First-principles data

With HSE06, we obtain for γ-caesium lead triiodide a volume of 49 Å³/atom. Experiment gives it a volume of 44.51 Å³/atom (295 K, diffraction).
With LAK, we obtain for alpha-yttrium trialuminide an energy of formation of -0.5 eV/atom. When it is measured, the formation enthalpy is -185.6 kJ/mol (Calvet calorimetry).
Calculations on orthorhombic YFeO3 [Pnma] with PBE+U (remark: without LO-TO splitting) yield a top optical phonon of 598 cm-1.
With r2SCANh, we obtain for Rh2Y [Fd-3m] an energy of formation of -0.8 eV/atom. Experiment gives it a formation enthalpy of -196.2 kJ/mol (powder, direct synthesis calorimetry at 1473 K).
With vdW-DF3-opt2, we obtain for tetragonal Heusler FeRh2Sn an energy of formation of -0.3 eV/atom.
With revTPSS, we obtain for Mn2Al3Si3O11(OH)3 [P21/m] an energy of formation of -2.3 eV/atom.
Calculations on cuprous azide [I41/a] with rVV10 yield a volume of 13 Å³/atom.
With BEEF-vdW, we obtain for S4TaTl3 [I-43m] a computed band gap of 2.6 eV. In the lab, it shows a band gap of 2.7 eV (optical absorption edge).
Calculations on 3R-copper(I) chromite with GGA-PBEsol yield an elastic constant C33 of 508 GPa, an elastic constant C44 of 34.2 GPa and an elastic constant C66 of 53.5 GPa. In the lab, it shows a C33 of 470 GPa (experimental value quoted from Aktas et al.).
With BLYP, we obtain for cubic diamond (carbon) (remark: without LO-TO splitting) a top optical phonon of 1261 cm-1. Experimentally, it has a highest zone-centre phonon of 1332 cm⁻¹ (diamond, single crystal, Raman).
With r2SCAN+rVV10, we obtain for TlAsS2 [P21/c] a volume of 26 Å³/atom. In experiments on it, the volume is 25.86 Å³/atom (diffraction).
Calculations on cerium monosulfide [Fm-3m] with vdW-DF-cx yield a lattice constant a of 5.624 Å. Experiment gives CeS (Fm-3m) a = 5.79 Å (cubic).
With PBE0, we obtain for O8Te3Zr [Ia-3] a computed band gap of 5.9 eV.
Calculations on hcp Gd [P63/mmc] with r2SCAN+rVV10 yield an elastic constant C33 of 80.0 GPa, an elastic constant C44 of 23.4 GPa and an elastic constant C66 of 25.4 GPa. Measurements on Gd (P63/mmc) find a C33 of 71.2 GPa (hexagonal, single crystal, 298 K) and a C44 of 20.8 GPa (single crystal).
Calculations on lithium calcium aluminium fluoride [P-31c] with r2SCANh yield a bulk modulus of 75 GPa.
Calculations on γ-Si3N4 [Fd-3m] with GGA-PBEsol yield a longitudinal speed of sound of 12.7 km/s, a transverse speed of sound of 7.95 km/s and a Debye temperature of 1275 K. As measured, it has a longitudinal speed of sound of 12.55 km/s (cubic spinel (gamma), ceramic, Brillouin scattering) and a transverse speed of sound of 7.84 km/s (cubic spinel (gamma), ceramic, Brillouin scattering). As measured, Si3N4 (phase not stated) has a Debye temperature of 1248 K.